Simulation summary

Formula & Space group & Case & Functional & Cell volume per atom [Å³/atom] & experiment \\
\hline
LuScGa6N8 & C2/m & - & PET-OMat-S (machine-learned potential) & 10.6 & - \\
thallium gallium telluride & R3̄m, rhombohedral & - & DFT (PBEsol) & 28.0 & TlGaTe2 (I4/mcm): volume = 30.48 Å³/atom (diffraction) \\
ordered AlP₀.₅As₀.₅ & R3m, rhombohedral & -0.75% biaxial strain in the (0001) plane & GFN1-xTB (tight binding) & 21.2 & - \\
MoCrCN & P6̄m2, hexagonal & at 2 GPa & DFT (PBEsol) & 8.9 & - \\
rhombohedral lithium niobate & R3c, rhombohedral & -3% uniaxial strain along [1-100] & DFT (PBEsol) & 10.4 & unstrained LiNbO3 (R3c): volume = 10.63 Å³/atom (293 K, diffraction) \\
melilite-type FeBa₂Si₂O₇ & - & - & PBE+U & 15.9 & - \\
barium titanate & Amm2, orthorhombic & +4.5% uniaxial strain along [100] & DFT (PBE) & 13.5 & unstrained BaTiO3 (Amm2): volume = 12.85 Å³/atom (diffraction) \\
ZnCdSeTe & P3m1, trigonal & - & PET-OMAD-S (machine-learned potential) & 28.1 & - \\
ordered Sn₀.₁Si₀.₄Ge₀.₅ & R3m, rhombohedral & +1% biaxial strain in the (0001) plane & DFT (PBEsol) & 22.9 & - \\
TiPtSi2 & Pmmm & -2.4% uniaxial strain along [010] & DFT (PBEsol) & 14.0 & - \\
hcp titanium & - & -2.4% biaxial strain in the (0001) plane & SevenNet-0 (machine-learned potential) & 17.2 & unstrained Ti (P63/mmc): volume = 17.64 Å³/atom (diffraction) \\
ordered Si₀.₅Sn₀.₅ & Fm3̄m, cubic & +1.5% biaxial strain in the (001) plane & GFN1-xTB (tight binding) & 20.2 & - \\
D022 vanadium trialuminide & - & - & PW91 & 14.7 & - \\
ordered InAs₀.₂₅P₀.₇₅ & P4̄3m, cubic & - & DFT-LDA & 25.3 & - \\
indium & Pm3̄m, cubic & - & PET-OMat-S (machine-learned potential) & 30.3 & In (I4/mmm): volume = 26.02 Å³/atom (diffraction) \\
PbZnLa₂Si₂ & Imm2, orthorhombic & - & DFT (PBEsol) & 23.8 & - \\